First-principles data

tetragonal silver tungsten sulfide (Ag2WS4) [I-42m]
functional: HSE
V/N: 29 Å^3/atom

rhombohedral calcium titanium tin oxide (CaTi4Sn3O12) [R-3]
functional: r²SCAN
V/N: 15 Å^3/atom

rhombohedral scandium iridium oxide (ScIrO3) [R-3]
functional: r²SCAN
V/N: 11 Å^3/atom

monoclinic In5O5(OH)Cl4 [P21/m]
functional: optB86b-vdW
V/N: 17 Å^3/atom

orthorhombic Hf26Nb2Mo4C19N13 [Pmmm]
functional: r²SCAN
V/N: 12 Å^3/atom

AuSn2Se4 [R-3m]
functional: r2SCAN+rVV10
V/N: 24 Å^3/atom

GeSi2O6 [C2]
functional: r²SCAN
V/N: 13 Å^3/atom

Hf3Os2GaBi [I4/mmm]
functional: r²SCAN
V/N: 20 Å^3/atom

tetragonal barium lanthanum aluminum nitride (BaLa5Al2N2) [P4/mmm]
functional: r²SCAN
V/N: 28 Å^3/atom

orthorhombic cobalt zinc nitride (Co4Zn2N) [Cmmm]
functional: r²SCAN
V/N: 11 Å^3/atom

celestine (SrSO4) [Pnma]
functional: r²SCAN
V/N: 13 Å^3/atom
expt.: volume 12.83 Å³/atom (diffraction)

hexagonal scandium oxide (Sc4O) [P63/mmc]
functional: GGA-PBEsol
V/N: 18 Å^3/atom

rhombohedral barium beryllium hafnium oxide (Ba2Be2HfO6) [R-3m]
functional: r²SCAN
V/N: 13 Å^3/atom

orthorhombic vanadium molybdenum oxide (V2Mo3O12) [P21212]
functional: r2SCAN+U
V/N: 17 Å^3/atom

orthorhombic barium nickel hydride (Ba2NiH4) [Pnma]
functional: r2SCAN+rVV10
V/N: 15 Å^3/atom

SrCaAgIO6 [Pc]
functional: HSE
V/N: 14 Å^3/atom